KTbGeS4 (P21): theory against experiment

### Volume
| source | value | notes |
|---|---|---|
| r²SCAN+rVV10 | 24.87 Å³/atom | calculated |
| r2SCAN | 25.66 Å³/atom | calculated |
| measured | 25.19 Å³/atom | 298 K, diffraction |